AlB3N4 in Imm2, at 3 GPa
functional: rev-vdW-DF2
average volume per atom: 9.6 Å³ per atom

Ga6AlInP8 in Pm, No. 6, ε_[010] = -1.6%, uniaxial
functional: GFN1-xTB (tight binding)
average volume per atom: 22.5 Å³ per atom

Ge2SbInTe5 in P3m1
functional: rVV10
average volume per atom: 31.5 Å³ per atom

Sr2SnTiO6 in I4/m, No. 87
functional: r2SCAN meta-GGA
average volume per atom: 12.6 Å³ per atom

Sc2InY2N5 in Immm, No. 71, under an applied pressure of 6 GPa
functional: MACE-MPA-0 (machine-learned potential)
average volume per atom: 12.8 Å³ per atom

PtNi3 in Pmmm, No. 47
functional: PET-OMat-S (machine-learned potential)
average volume per atom: 12.1 Å³ per atom

rock-salt VH in Fm-3m
functional: revPBE
average volume per atom: 7.8 Å³ per atom

Ti3Al in P63/mmc, +1% uniaxial strain along [0001]
functional: EAM (force field)
average volume per atom: 17.3 Å³ per atom
measured: unstrained Ti3Al (P63/mmc): volume = 16.72 Å³/atom (300 K, diffraction)

Zr6FeTe2 in P-62m, No. 189
functional: DFT-LDA
average volume per atom: 20.0 Å³ per atom

Pb6S5Se in P-3m1, No. 164, -2.4% (0001) biaxial strain
functional: DFT (PBE)
average volume per atom: 26.8 Å³ per atom

Sr2HfTiO6 in P4/mmm, No. 123
functional: DFT (PBE)
average volume per atom: 13.3 Å³ per atom

KLaHf2O6 in P4/mmm, No. 123, under an applied pressure of 3 GPa
functional: MACE-MPA-0+D3(BJ) (machine-learned potential)
average volume per atom: 13.6 Å³ per atom